Calculations on U3Si2B2 [#139] with HLE17 yield a density of states within about 0.2 eV of the Fermi energy of 1.531 states/eV per atom, a degree of spin polarisation around EF of 53.79 % and a max. atomic spin moment ms of 2.835 μ_B.
With r2SCAN, we obtain for PbIrBa [#129] (pressure: 4 GPa) a volume of 27 Å³ per atom.
With PET-OMat-S (machine-learned potential), we obtain for Sn3Ge2Si7 [#8] a formation enthalpy of 0.1 eV atom⁻¹.
Calculations on Ni2SiO4 [#227] (+3% (001) biaxial strain) with MACE-MPA-0 (machine-learned potential) yield a volume of 10 Å³ per atom. In the lab, unstrained Ni2SiO4 (Fd-3m) shows a volume of 9.30 Å³/atom (296 K, diffraction).
Calculations on InSbO4 [#65] with SG4 yield a polycrystalline shear modulus in the Voigt-Reuss-Hill approximation of 75.18 GPa, a Young's modulus (Voigt–Reuss–Hill average) of 197.1 GPa, a Poisson's ratio νH in the Hill approximation of 0.311, an isotropic aggregate VP of 6.397 km s⁻¹ and an isotropic aggregate VS of 3.350 km s⁻¹.
With PBEsol, we obtain for Rh3Hf2 [#71] (using the V2Rh3 cell parameters) a density of states within about 0.2 eV of the Fermi energy of 0.605 states/eV per atom.
Calculations on Cu3Au2AgPb2 [Amm2] with PBEsol yield a density of states within about 0.2 eV of the Fermi energy of 0.316 states/eV per atom.
Calculations on Mg2MoInO6 [R3] (+1% biaxial strain in the (0001) plane) with MS1 yield a magnetic moment per atom of 0.1 Bohr magnetons per atom.
With SOGGA, we obtain for Ag5Si [Amm2] (+3% uniaxial strain along [100], other dimensions held) a density of states within about 0.2 eV of the Fermi energy of 0.313 states/eV per atom.
Calculations on CuGdSi [#129] with PBEsol yield a magnetic moment per atom of 2.4 Bohr magnetons per atom. Experimentally, CuGdSi (AlB2 type, P6/mmm) has a saturation moment per atom of 2.3 μB.
With PET-OMat-S (machine-learned potential), we obtain for NbCo4Pt [F-43m] a polycrystalline shear modulus in the Voigt-Reuss-Hill approximation of 89.19 GPa, a Young's modulus (Voigt–Reuss–Hill average) of 231.8 GPa, a second-order elastic constant C11 of 307.4 GPa, a second-order elastic constant C12 of 135.5 GPa, a second-order elastic constant C44 of 91.41 GPa and a Poisson's ratio νH in the Hill approximation of 0.300.
With HSE06+BSE, we obtain for CsClF6 [#166] a lowest direct exciton binding energy of 2.969 eV, a lowest bright exciton energy of 2.455 eV and a photon energy at which the absorption coefficient reaches 10 μm⁻¹ of 2.372 eV.
Calculations on Sn3Co8Cu4Si [#166] (pressure: 8 GPa) with vdW-DF2 yield a degree of spin polarisation around EF of -1.68 % and a max. atomic spin moment ms of 0.093 μ_B.
Calculations on Sn3In [#122] with r2SCAN+rVV10 (remark: doubtful: it includes the strain energy of another functional's geometry) yield a formation enthalpy of 0.0 eV atom⁻¹.
With WC, we obtain for AuCr2Se4 [#227] a density of states within about 0.4 eV of the Fermi energy of 0.391 states/eV per atom, a degree of spin polarisation around EF of 55.95 % and a max. atomic spin moment ms of 2.777 μ_B.
With r2SCAN, we obtain for CrRb3Te4 [#217] (-1% (001) biaxial strain) a magnetic moment per atom of 0.1 Bohr magnetons per atom.
Calculations on Cu2Ce2O2TeS [#74] with HSEsol yield a magnetic moment per atom of 0.2 Bohr magnetons per atom.
Calculations on Zn2Cd6Se5Te3 [#156] with PBEsol+D3(BJ) (remark: doubtful: it includes the strain energy of another functional's geometry) yield a formation enthalpy of -0.3 eV atom⁻¹.
With SevenNet-0 (machine-learned potential), we obtain for PtCs4O4 [#12] (+1.5% (001) biaxial strain) a volume of 27 Å³ per atom.
With r2SCAN, we obtain for SnGe2SiSe8 [#81] a photon energy at which the absorption coefficient reaches 10 μm⁻¹ of 2.466 eV, a reflectance at 589 nm of 26.66 %, a refractive index at a wavelength of 589 nm of 3.135, a k at 589 nm of 0.022, a refractive index at a wavelength of 193 nm of 1.919 and a k at 193 nm of 1.874.
Calculations on NbP2 [#191] with LDA yield a density of states within about 0.2 eV of the Fermi energy of 0.699 states/eV per atom and an average Fermi velocity of 6.116 10⁵ m/s.
With MACE-MPA-0 (machine-learned potential), we obtain for Co6RhAg3 [#156] a minimum optical phonon frequency ω_min at the Γ point (imaginary modes negative) of 28.98 1/cm.
Calculations on Y7Ni2TeSe [Imm2] (+1% uniaxial strain along [001]) with r2SCAN+rVV10 yield a volume of 25 Å³ per atom.
With SCAN+rVV10, we obtain for CaEuFe4Si4 [Cmmm] (-2% biaxial strain in the (010) plane) a degree of spin polarisation around EF of -13.02 % and a max. atomic spin moment ms of 6.471 μ_B.
With BEEF-vdW, we obtain for HfTi2Mo2N5 [R-3m] a formation enthalpy of -1.0 eV atom⁻¹.
Calculations on Pd7NiB4 [#8] (uniaxially strained by -2.4% along [001], zero transverse strain) with r2SCAN yield an average nearest-neighbor distance ⟨dNN⟩ of 2.046 angstrom, a shortest center-to-vertex distance in the Ni coordination polyhedron of 1.969 angstrom and a maximum first-shell Ni–neighbour separation r_max of 1.973 angstrom.
With r2SCAN+rVV10, we obtain for Pt3RuZr2Si4 [#115] (pressure: 10 GPa) a density of states within about 0.2 eV of the Fermi energy of 0.322 states/eV per atom.
With HISS+SOC, we obtain for Ta5Ru [Cmmm] (+1.5% shear strain between [010] and [100]) a theoretical energy gap of 0.0 eV.
With HSE06, we obtain for Ag2CaGeO4 [#23] (remark: doubtful: it includes the strain energy of another functional's geometry) a formation enthalpy of -1.4 eV atom⁻¹.
Calculations on PdBaO3 [#194] with r2SCAN yield a direction-averaged hole mass mh (harmonic mean) of 2.930 m₀.
With AK13, we obtain for C6H6AlIO2 [P-1] (at 2 GPa) a theoretical minimum vertical band gap of 3.342 eV.
Calculations on GaZnNb [#194] with PET-OMat-S (machine-learned potential) yield a volume of 16 Å³ per atom.